Computed values

Compound	Symmetry	System	Functional	Result	experiment
anti-rutile Ti2N	-	+1.2% biaxial strain in the (100) plane	GFN1-xTB (tight binding)	volume per atom 12.1 A^3/atom	unstrained Ti2N (P42/mnm): volume = 12.37 Å³/atom (diffraction)
CuS2O7	P-1	-	vdW-DF2	largest on-site spin moment 0.675 μB	-
Fe9Al2Si	P-3m1	-	PET-OMat-S (machine-learned potential)	c44 46.03 GPa; Poisson's ratio νH in the Hill approximation 0.338; polycrystalline longitudinal sound velocity 5.531 km/s; transverse wave speed cT in a polycrystalline solid 2.736 km/s; θD^el 400.1 K	-
Ge4SF6	R3	-	Hartree-Fock	theoretical lowest direct band-gap energy E_dir 10.46 eV	-